First-principles data

According to G0W0 with spin-orbit coupling, LiAsSe2 (Cc, #9) has a calculated VBM–CBM gap of 1.3 eV. When LiAsSe2 (Cc) is measured, the band gap is 1.11 eV (powder). At the DD-RSH-CAM level, KBeBO3 (C2/m, #12) shows a calculated VBM–CBM gap of 9.1 eV. At the DFT (r2SCAN) level, MgZnNF (R-3m) shows a calculated VBM–CBM gap of 1.3 eV. According to DFT (r2SCAN), Y2Ti3MoO12 (P2_1, #4) has a calculated VBM–CBM gap of 2.7 eV. According to DD-r2SCANH with spin-orbit coupling, HgIn2Se2 (P-6m2, #187) has a calculated VBM–CBM gap of 1.6 eV. At the DFT-PBEsol level, HfTaB3 (Cmcm, #63) shows a calculated VBM–CBM gap of 0.0 eV. According to hybrid DFT (HSE06), KCuZrSe3 (Cmcm, #63) has a calculated VBM–CBM gap of 1.0 eV. When it is measured, the band gap is 0.9 eV (powder, diffuse reflectance). At the DFT-PBEsol level, HfFeSi (Pnma, #62) shows a calculated VBM–CBM gap of 0.0 eV. At the DFT-PBE level, Y2MgGe2 (P4/mbm, #127) shows a calculated VBM–CBM gap of 0.0 eV. According to hybrid DFT (HSE06), Ba6WO6(O2)3 (R-3) has a calculated VBM–CBM gap of 4.1 eV. According to r2SCAN+rVV10, KZrSnF7 (Cmcm) has a calculated VBM–CBM gap of 4.2 eV. According to hybrid DFT (HSE06), LiBiOF2 (P4/nmm, #129) has a calculated VBM–CBM gap of 5.0 eV. According to hybrid DFT (HSE06), LaPO4 (P2_1/c, #14) has a calculated VBM–CBM gap of 7.5 eV. Experimentally, it has a band gap of 8.7 eV. According to hybrid DFT (HSE06), Cs2PbGeBr6 (Fm-3m) has a calculated VBM–CBM gap of 1.5 eV. At the HSE06+D3 level, rock salt AgBr (Fm-3m, #225) shows a calculated VBM–CBM gap of 2.0 eV. In the lab, AgBr (Fm-3m) shows a band gap of 2.5 eV (powder, UV-vis diffuse reflectance). At the DFT (r2SCAN) level, ThCuPO (R-3m, #166) shows a calculated VBM–CBM gap of 0.8 eV. At the DD-r2SCANH with spin-orbit coupling level, NbNS (P2_1/m, #11) shows a calculated VBM–CBM gap of 1.1 eV. According to hybrid DFT (HSE06), hexagonal LiZnSb (P6_3mc, #186) has a calculated VBM–CBM gap of 1.0 eV. According to r2SCAN+rVV10, 8H-LiBa4Nb3O12 has a calculated VBM–CBM gap of 3.2 eV. At the DFT (r2SCAN) level, Mg2Zn3Al (P6_3/mmc, #194) shows a calculated VBM–CBM gap of 0.0 eV. According to GW (G₀W₀@r2SCAN), KZn(CO3)F (P-6c2, #188) has a calculated VBM–CBM gap of 7.8 eV. According to DD-r2SCANH with spin-orbit coupling, ThO2 (Fm-3m) has a calculated VBM–CBM gap of 6.9 eV. When it is measured, the band gap is 5.4 eV (fluorite (cubic), single crystal, spectroscopic ellipsometry). At the hybrid DFT (HSE06) level, BaO (P6_3/mmc, #194) shows a calculated VBM–CBM gap of 3.5 eV. Experimentally, BaO (rocksalt, Fm-3m) has a band gap of 4.0 eV. According to hybrid DFT (HSE06), Hf7O10F8 (Pc, #7) has a calculated VBM–CBM gap of 6.2 eV.